Calculated properties

| Formula | Symmetry | Case | Theory | Remark | Result | observed |
|---|---|---|---|---|---|---|
| intermetallic MnPd2Pb | Fm-3m | - | optB86b-vdW | without LO-TO splitting | maximum zone-center phonon frequency (no LO-TO splitting) 159 cm⁻¹ | - |
| NaHgTe | C2/m | - | r2SCAN | - | V/N 33.6 Å3/atom | - |
| ordered In0.2Al0.8N | Imm2 | -1% biaxial strain parallel to (001) | HSE06 | - | calculated smallest valence-to-conduction band gap at the same k-point 3.444 eV | In0.2Al0.8N (alloy, P63mc): band gap = 4.24 eV (film, along c, 300 K, spectroscopic ellipsometry) |
| Al4PAsSb2 | R3m | - | HSE06 | - | lattice constant a 4.151 Å; cell length c 40.81 Å; mass density 3.742 g/cc; average nearest-neighbor distance 2.495 Å; shortest bond length from Sb to its first coordination sphere 2.598 Å; maximum first-shell bond length around antimony 2.659 Å | - |